Task: estimate the G0W0@HSE06 result for tetragonal ZnGa2GeP4 (I-4, #82) (start: HSE06).
Answer: lowest direct HSE06+G0W0 bandgap 2.14 eV and smallest vertical gap relative to the band gap Eg, both from HSE06-based G₀W₀ 0.19 eV

In the lab, ZnGeAs2 (I-42d) shows a band gap of 1.15 eV.
Q: What does G0W0@HSE06 give for ZnGeAs2 (P-4m2) (start: HSE06)?
A: The lowest direct HSE06+G0W0 bandgap is 0.32 eV and the smallest vertical gap relative to the band gap Eg, both from HSE06-based G₀W₀ is 0.00 eV.